First-principles data

When MgHfBi (space group I4/mmm) is calculated with r2SCAN, the mean atomic volume is 24.1 Å^3/atom.
We ran LDA on Ge₃Na₃Ni (space group Cmcm) and found that its mean atomic volume is 21.0 Å^3/atom.
We ran r²SCAN+rVV10 on Cl₆K₂LuNa (space group Fm-3m) and found that its mean atomic volume is 28.0 Å^3/atom.
We ran r²SCAN+D4 on antimony sulfobromide (SbSBr) (space group Pnma) and found that its mean atomic volume is 27.2 Å^3/atom. Experimentally, it has a volume of 26.75 Å³/atom (diffraction).
When AgISr (space group P-3m1) is calculated with r²SCAN+rVV10, the mean atomic volume is 35.8 Å^3/atom.
We ran r2SCAN on NaO₆ScTi₂ (space group Pm) and found that its mean atomic volume is 10.4 Å^3/atom.
We ran r²SCAN+rVV10 on AuKPo (space group Pmma) and found that its mean atomic volume is 34.5 Å^3/atom.
When NaO₆ReSr₂ (space group I4/m) is calculated with r2SCAN, the mean atomic volume is 13.2 Å^3/atom.
We ran r2SCAN on Ba₂Bi₂Rh (space group Imm2) and found that its mean atomic volume is 37.5 Å^3/atom.
We ran r2SCAN on Ac₂Cu (space group R-3m) and found that its mean atomic volume is 35.9 Å^3/atom.
When AuCsH₄ (space group I4/mcm) is calculated with r²SCAN+rVV10, the mean atomic volume is 18.6 Å^3/atom.
When Al₂CuSiSr (space group I4mm) is calculated with r2SCAN, the mean atomic volume is 19.0 Å^3/atom.
When GaRuY (space group Pnma) is calculated with r2SCAN, the mean atomic volume is 18.9 Å^3/atom.
When Ac₂O₄SeSi (space group Pbcm) is calculated with HSE06, the mean atomic volume is 17.5 Å^3/atom.
We ran PBEsol on BVO (BiVO₄) (space group Pmn2₁) and found that its mean atomic volume is 14.8 Å^3/atom. In the lab, BiVO4 (Pbcn) shows a volume of 13.51 Å³/atom (diffraction).
We ran r²SCAN+rVV10 on Ga₃SbTe₂ (space group P3m1) and found that its mean atomic volume is 29.8 Å^3/atom.